H6 In1 Li1 Ru1 (space group #149)
functional: HSE06
computed Eg (direct): 3.215 eV

α-Si₃N₄
functional: MN15-L
computed Eg (direct): 5.431 eV
observed: optical gap 5.6 eV (powder, diffuse reflectance edge)

Ag1 F6 Ga1 Rb2 (space group #164)
functional: r²SCAN+SOC
computed Eg (direct): 3.523 eV

Ba1 Mg1 O1 Po1 (space group #186), biaxially strained by +1% in the (0001) plane
functional: r²SCAN+D4
computed Eg (direct): 2.457 eV

2H-SiC (space group P63mc), +1.2% shear strain between [11-20] and [1-100]
functional: optB88-vdW
computed Eg (direct): 3.969 eV
observed: unstrained SiC (cubic, F-43m): smallest direct gap 6.0 eV (300 K)

Al2 B1 P3 (space group #44), biaxially strained by +1.5% in the (001) plane
functional: DD-r²SCANH
computed Eg (direct): 2.005 eV

Cl4 Pb1 (space group #121)
functional: vdW-DF-cx
computed Eg (direct): 1.649 eV

As1 O4 Sb1 (space group #88)
functional: HSE06
computed Eg (direct): 3.753 eV

ordered PbSe₀.₂₅Te₀.₇₅ (space group #123), biaxially strained by +3% in the (110) plane
functional: LC-ωPBE
computed Eg (direct): 4.761 eV

Be2 Se4 Te1 Zn3 (space group #160), under biaxial strain of -3% in the (11-20) plane, other dimensions fixed
functional: EV93
computed Eg (direct): 2.298 eV

ordered Zn₂Se₀.₅S₀.₅Po (space group #82)
functional: HSEsol
computed Eg (direct): 1.298 eV

Ba1 K1 Na1 Sn1 (space group #216)
functional: r²SCAN
computed Eg (direct): 1.037 eV

Sn3Ge2Si (space group Imm2)
functional: r²SCANh
computed Eg (direct): 0.451 eV

Bi2PbSnO6 (space group R-3)
functional: M06-SX
computed Eg (direct): 2.970 eV

Ag2CdSiSSe3 (space group Cm), +2% biaxial strain in the (001) plane, other dimensions held
functional: HSE06
computed Eg (direct): 1.472 eV
ΔE vs. the undeformed cell: 6.847 meV/atom
mean in-plane normal stress in the tension-positive convention: 2.094 GPa

Br3 I1 (space group #2), P = 2 GPa
functional: DD-RSH-CAM
computed Eg (direct): 2.211 eV

Rb4AuBr2Cl (space group P2/m)
functional: LDA
computed Eg (direct): 3.394 eV

Li2BaCaAs2 (space group P-3m1)
functional: LDA
computed Eg (direct): 0.744 eV

Cd1 Cl6 Na2 Pb1 (space group #146), +1% strain applied along the [1-100] axis
functional: evGW0@PBEsol
computed Eg (direct): 5.839 eV

I2 Lu2 Pb1 (space group #166)
functional: HISS
computed Eg (direct): 1.317 eV

ordered MoS₀.₅Se₀.₅Te (space group #156)
functional: LDA
computed Eg (direct): 0.448 eV

Al1 O4 V1 (space group #13)
functional: HSE06
computed Eg (direct): 2.960 eV

As1 Pd1 Sc1 (space group #216)
functional: r²SCAN
computed Eg (direct): 0.859 eV

RbLi2BiBr3Cl3 (space group P1), -0.5% biaxial strain in the (100) plane
functional: evGW0@r²SCAN
computed Eg (direct): 6.050 eV